Calculated properties

## RuNi4Al5 (P4/m), (101) surface, 10.7 Å film
DFT (PBEsol) results
mean nearest-neighbor separation: 2.427 Å
vertical distance between the film's topmost and bottommost nuclei: 9.853 Å
minimum atomic pair distance r_min: 2.325 Å

## tetragonal BaPt4In6 (001) surface (I-42m, tetragonal), 14.9 Å film
r2SCAN meta-GGA results
surface energy: 1.06 J m-2

## hexagonal ZnTe (P63mc, hexagonal), silicon at the tellurium position, 1 in 18
HSE06 hybrid DFT results
computed largest energy gap near the Fermi level: 1.996 eV
computed energy gap between occupied and unoccupied states: 0.000 eV
measured: ZnTe (P63mc): band gap = 2.3 eV (nanostructure, micro-photoluminescence of single nanowires at room temperature)

## tetragonal Mn5FeCo4 (110) surface (P4/mmm, tetragonal), 7.9 Å film
optPBE-vdW results
net spin moment: 2.33 μB/atom

## orthorhombic HfZr2Co (Cmc21, orthorhombic)
DFT (PBEsol) results
N(E) within ~0.4 eV of E_F: 1.157 states/eV per atom
Zr3Co–Hf3Co mixing energy (Cmcm endmembers as reference): 0.382 meV/atom

## trigonal Ac2S2Te (P-3m1, trigonal)
PET-MAD-S 1.6+D3(BJ) (machine-learned potential) results
atomic volume: 32.3 Å^3/atom

## CrRuIrGa (F-43m)
r2SCAN meta-GGA results
remark: not the ground state
lowest Γ-point phonon frequency excluding acoustic modes (imaginary reported as negative): 196.1 1/cm

## cubic Ra2PbTeO6 (110) surface (Fm-3m, cubic), 6.2 Å film
DFT (PBEsol) results
conduction band minimum below the vacuum level: 2.85 eV

## hexagonal LiCaSn (11-20) surface (P-6m2, hexagonal), 9.7 Å film
WC results
conduction band minimum below the vacuum level: 2.99 eV

## PtCoNi2Ge4 (Pm)
r2SCAN meta-GGA results
formation energy: -0.30 eV per atom

## monoclinic Sc5SeS5 (100) surface (C2/m, monoclinic), 10.9 Å film
DFT (PBEsol) results
workfunction: 3.57 eV

## tetragonal V5Al4 (110) surface (I4/mmm, tetragonal), 12.2 Å film
r2SCAN meta-GGA results
surface energy: 1.87 J m-2